Calculated properties

C₆H₂Br₂N₂O [P2₁2₁2₁, orthorhombic], at 4 GPa; r2SCAN+D3(BJ); computed band gap E_g 1.78 eV
Hf2 Si2 Ta1 [P4/mbm, tetragonal]; LAK; N(E) within ~0.2 eV of E_F 0.319 states/eV per atom
La2PBr2 [P-3m1]; N12-SX; N(E) within ~0.2 eV of E_F 0.263 states/eV per atom
Sr2ZrTaO6 [Fm-3m]; HSE (remark: without LO-TO splitting); top zone-centre optical mode 827 1/cm
Al1 Bi1 In1 P1 [P3m1, trigonal]; PET-OMat-S (machine-learned potential); Voigt–Reuss–Hill shear modulus 13.05 GPa; polycrystalline Young's modulus (Hill) 35.40 GPa; second-order elastic constant C11 50.27 GPa; second-order elastic constant C12 31.17 GPa; second-order elastic constant C13 32.88 GPa; second-order elastic constant C33 87.28 GPa
inverse perovskite Ca₃SnO; optB88-vdW; volume per atom 22.3 Å^3/atom; vs measured: volume 22.59 Å³/atom (diffraction)
O8 P2 Zn3 [P-1, triclinic]; GGA-PBEsol; Debye temperature (elastic) 433.0 K
Cl4 Cs2 Pb1 [C2/m, monoclinic]; PET-OMat-S (machine-learned potential); Voigt–Reuss–Hill shear modulus 6.04 GPa; polycrystalline Young's modulus (Hill) 15.40 GPa; isotropic Poisson ratio (VRH) 0.275; polycrystalline longitudinal elastic wave velocity v_l 2.235 km/s; aggregate shear-wave velocity V_S 1.244 km/s; Debye temperature (elastic) 123.4 K
As1 Mg1 P1 Pd5 Y1 [P4mm, tetragonal]; rSCAN; N(E) within ~0.2 eV of E_F 0.235 states/eV per atom
As1 S1 Sc4 Se1 Te1 [P2/m, monoclinic]; HSE (remark: doubtful: it includes the strain energy of another functional's geometry); E_form -1.70 eV per atom
C7H4Br2O [P21/m]; HSE06+D3(BJ); volume per atom 12.9 Å^3/atom; vs measured: volume 12.96 Å³/atom (123 K, diffraction)
carbon dioxide [R-3m, rhombohedral], at 1 GPa; HSE06+BSE; median optical transition energy 11.25 eV
Co1 Ni2 Pt1 W2 [P4mm, tetragonal]; GGA-PBEsol; bulk modulus B 275 GPa
MnP-type iridium monosilicide, +1.5% biaxial strain in the (001) plane, other dimensions held; SCAN; N(E) within ~0.2 eV of E_F 0.443 states/eV per atom
body-centered cubic tin; GFN1-xTB (tight binding); volume per atom 19.6 Å^3/atom; vs measured: Sn (I41/amd): volume 27.06 Å³/atom (298 K, diffraction)
F6 Ru1 Y1 [R-3m, rhombohedral]; GGA-PBEsol; computed band gap E_g 0.00 eV